Simulation summary

BiHfSrKO6 (#216) by HSE06@PBE → computed energy gap 3.39 eV
Al2GaInP4 (#160), +1.5% biaxial strain in the (10-10) plane by MACE-MPA-0 (machine-learned potential) → cell volume per atom 22.6 Å^3/atom
perovskite CdCsF3 by r2SCAN meta-GGA → electron effective mass m* 0.42 m_0
ordered Ge0.25Si0.75 (#115) by SevenNet-l3i5 (machine-learned potential) (remark: without LO-TO splitting) → ω_max(Γ) 441 cm⁻¹ [measured: Ge0.25Si0.75 (diamond-type random alloy, Fd-3m): highest zone-centre phonon = 502 cm⁻¹ (film, 300 K, Raman scattering)]
Ca2TiMoO6 (P4/mmm) by PET-OMat-S (machine-learned potential) → lowest zone-center optical phonon frequency (negative if imaginary) -107.6 cm⁻¹
NiPd3FeMn3 (#44), -3% uniaxial strain along [100] by GGA-PBEsol (remark: not the ground state) → longest Mn bond length in the first coordination shell 2.735 Å, mean lateral strain ε_lat 1.066 %
GeSi4C5 (R3m) by GFN1-xTB (tight binding) → computed energy gap 2.49 eV
h-BN-type MgO, +0.75% uniaxial strain along [0001] by rigid-ion Morse (force field) → energy relative to the unstrained structure 0.381 meV atom⁻¹, axial stress under uniaxial loading (tensile positive) 1.429 GPa
NdAlSi (I41md), +1.5% biaxial strain in the (001) plane by GGA-PBE → density of states within about 0.2 eV of the Fermi energy 1.350 states/eV per atom, degree of spin polarisation around EF 75.95 %, maximum local spin moment 3.065 μB, energy relative to the unstrained structure 3.626 meV atom⁻¹, mean in-plane stress (negative in compression) 1.867 GPa
FeCo2CSn (P4/mmm), -0.75% biaxial strain in the (001) plane by PET-OMat-S (machine-learned potential) → energy relative to the unstrained structure 1.598 meV atom⁻¹, mean in-plane stress (negative in compression) -3.063 GPa
Ti6AlSiC4 (P-6m2), at 2 GPa by revPBE → computed energy gap 0.00 eV
CdHg2Te3 (C2), +3% uniaxial strain along [100] by r2SCAN meta-GGA → computed Eg (direct) 1.165 eV
ordered AlSe0.5S0.5 (#187) by r2SCAN+rVV10 → computed Eg (direct) 2.679 eV
MoW2HfN2 (#99) by rSCAN → computed energy gap 0.00 eV
AuAgPd2 (#225) by GGA-PBE → cell volume per atom 16.7 Å^3/atom
ordered Zr0.75Ti0.25O2 (#121), +1.5% biaxial strain in the (001) plane by GGA-PBEsol (remark: doubtful) → electron effective mass m* 1.43 m_0